DFT results

With DFT (PBE), we obtain for N-site C (CN) in H1 Li4 N1 (I4_1/a, #88) (1 in 10) (remark: doubtful) a theoretical largest energy gap near the Fermi level of 1.141 eV.

Calculations on Si-site B (BSi) in C6 Hf3 Si2 Ti1 (P31m, #157) (1 in 6) with r2SCAN meta-GGA yield a theoretical largest energy gap near the Fermi level of 0.301 eV and a theoretical gap between the highest occupied and lowest unoccupied levels of 0.000 eV.

Calculations on Te-site Sb (SbTe) (site 2 of 2) in Hg2 Mg2 Se1 Te3 (Pmm2, #25) (16.7% Sb) with HSE06 hybrid DFT yield a theoretical largest energy gap near the Fermi level of 0.536 eV and a theoretical gap between the highest occupied and lowest unoccupied levels of 0.000 eV.

In the lab, Hf1 O2 (monoclinic, P21/c) shows a band gap of 5.8 eV. Calculations on Hf1 O2 (P4_2/nmc, #137) with PBE0@PBE yield a theoretical largest energy gap near the Fermi level of 7.291 eV and a theoretical gap between the highest occupied and lowest unoccupied levels of 7.291 eV.

Calculations on a neutral F-site vacancy (VF) (site 2 of 4) in As4 Cs1 F13 (I-4, #82) (36-atom cell) with DFT (PBEsol) yield a theoretical largest energy gap near the Fermi level of 2.517 eV and a theoretical gap between the highest occupied and lowest unoccupied levels of 1.295 eV.

Calculations on B1 Na2 O3 Rb1 (Pmmn, #59) with DFT-LDA yield a theoretical largest energy gap near the Fermi level of 2.969 eV and a theoretical gap between the highest occupied and lowest unoccupied levels of 2.969 eV.

With DFT (PBE), we obtain for a neutral Ge antisite on the Si site (GeSi) (site 2 of 5) in Ge1 N8 Si5 (Pm, #6) (42-atom cell) a theoretical largest energy gap near the Fermi level of 3.878 eV and a theoretical gap between the highest occupied and lowest unoccupied levels of 3.878 eV.

Experimentally, B1 Be2 F2 K1 O3 (R32) has an optical gap of 8.43 eV (UV absorption edge). Calculations on B1 Be2 F2 K1 O3 (R32, #155) with HSE06@PBE yield a theoretical largest energy gap near the Fermi level of 8.024 eV and a theoretical gap between the highest occupied and lowest unoccupied levels of 8.024 eV.

Calculations on Se-site Br (BrSe) in Ge1 S2 Se2 Si1 (P1, #1) (1 in 12) with DFT (PBE) yield a theoretical largest energy gap near the Fermi level of 0.703 eV and a theoretical gap between the highest occupied and lowest unoccupied levels of 0.275 eV.

Calculations on a neutral Ga-site vacancy (VGa) (site 5 of 5) in Al3 Ga5 N8 (P3m1, #156) (48-atom cell) with r2SCAN meta-GGA yield a theoretical largest energy gap near the Fermi level of 1.572 eV and a theoretical gap between the highest occupied and lowest unoccupied levels of 0.398 eV.

With r2SCAN meta-GGA, we obtain for Al1 In1 O3 (R32, #155) a theoretical largest energy gap near the Fermi level of 3.014 eV and a theoretical gap between the highest occupied and lowest unoccupied levels of 3.014 eV.

With PBE0, we obtain for Co2 Ge1 Si1 (P2_1, #4) a theoretical largest energy gap near the Fermi level of 0.796 eV and a theoretical gap between the highest occupied and lowest unoccupied levels of 0.796 eV.

Calculations on Ag substituting for Cd (site 2 of 2) in Cd2SeSO8 (Pm) (1 in 4) with PBE0 (remark: doubtful: a missing or small moment may come from starting with too little spin, or none) yield a theoretical largest energy gap near the Fermi level of 2.860 eV, a theoretical gap between the highest occupied and lowest unoccupied levels of 0.000 eV, a net spin magnetisation per cell of 0.000 μB and a largest atomic spin magnetic moment of 0.000 μB.

Calculations on Ge3 N8 Si3 (P31c, #159) with DFT-LDA yield a theoretical largest energy gap near the Fermi level of 3.361 eV and a theoretical gap between the highest occupied and lowest unoccupied levels of 3.361 eV.

Calculations on Br1 I3 Sn2 (P3m1, #156) with HSE06@PBE yield a theoretical largest energy gap near the Fermi level of 2.273 eV and a theoretical gap between the highest occupied and lowest unoccupied levels of 2.273 eV.

With r²SCAN+D3(BJ)-ATM, we obtain for S7 Se1 Sn2 Zr2 (Cm, #8) a theoretical largest energy gap near the Fermi level of 0.671 eV and a theoretical gap between the highest occupied and lowest unoccupied levels of 0.671 eV.